{"formula": "Be₄O₇Te", "sg": "F-43m", "xc": "PBE0@PBE", "calculated energy band gap [eV]": 4.02}
{"formula": "CoIrRuW", "sg": "Pmmm", "xc": "PBEsol", "heat of formation [eV per atom]": -0.16}
{"formula": "Pb11Si", "sg": "P1", "xc": "PET-OMat-S (machine-learned potential)", "softest optical mode frequency at q = 0 (negative if unstable) [cm⁻¹]": 17.30}
{"formula": "Hf₂KO₆Sc", "sg": "Amm2", "xc": "MACE-MPA-0+D3(BJ) (machine-learned potential)", "remark": "without LO-TO splitting", "highest Γ-point phonon frequency [cm⁻¹]": 802}
{"formula": "GeSi5C2", "sg": "R3m", "xc": "GFN1-xTB (tight binding)", "remark": "doubtful: it relaxed to a cell whose proportions differ from the given one's by over 8%", "density of electronic states g(E) within roughly 0.2 eV on either side of the Fermi level [states/eV per atom]": 0.086}
{"formula": "Cd₅S₄Te", "sg": "R3m", "case": "+1.5% uniaxial deformation along [0001]", "xc": "SevenNet-0 (machine-learned potential)", "strain energy [meV/atom]": 1.032, "uniaxial normal stress (compression negative) [GPa]": 0.788}
{"formula": "Ge₂SiSn", "sg": "P3m1", "case": "P3m1 chemical order, 17% hetero-pairs", "xc": "PBEsol", "total energy with respect to the P3m1 configuration with 33% unlike-atom pairs [meV/atom]": -0.084}
{"formula": "O₂Si", "sg": "I4/mmm", "case": "pressure: 9 GPa", "xc": "PBE", "remark": "doubtful", "hole conductivity effective mass (directional harmonic mean) [m0]": 1.779}
{"formula": "Cu₂GeMg₂O₈Si", "sg": "Imm2", "xc": "MACE-MPA-0 (machine-learned potential)", "heat of formation [eV per atom]": -1.98}
{"formula": "NbO₄Y", "sg": "P-4m2", "xc": "HSEsol", "calculated minimum vertical band gap [eV]": 3.251, "experimental value": "NbO4Y (monoclinic fergusonite, C2/c): band gap = 4.55 eV (powder, UV-vis diffuse reflectance)"}
{"formula": "Cd4S2SeTe", "sg": "Pm", "case": "at 1 GPa", "xc": "Stillinger-Weber (force field)", "mean atomic volume [Å³/atom]": 27.2}
{"formula": "BeO₂Zn", "sg": "P3m1", "case": "+0.75% isotropic strain within the (0001) plane", "xc": "PBE", "strain energy [meV/atom]": 0.735, "direction-averaged in-plane stress σ_ip (positive for tension) [GPa]": 1.881}
{"formula": "HfN₃Zr₂", "sg": "P-3m1", "case": "-3% biaxial strain in (0001), no Poisson relaxation", "xc": "RPBE", "density of electronic states g(E) within roughly 0.2 eV on either side of the Fermi level [states/eV per atom]": 0.272}
{"formula": "SrCu2Ga", "sg": "R-3m", "case": "+1% uniaxial strain along [0001]", "xc": "r²SCAN", "mean atomic volume [Å³/atom]": 20.9, "experimental value": "unstrained SrCu2Ga (R-3m): volume = 20.96 Å³/atom (diffraction)"}
{"formula": "F₆VZr", "sg": "Fm-3m", "xc": "r²SCAN", "largest local spin magnetic moment μ_spin [μ_B]": 2.655}
{"formula": "CSiSnV", "sg": "R3m", "xc": "rev-vdW-DF2", "total magnetic moment per atom [μ_B/atom]": 0.53}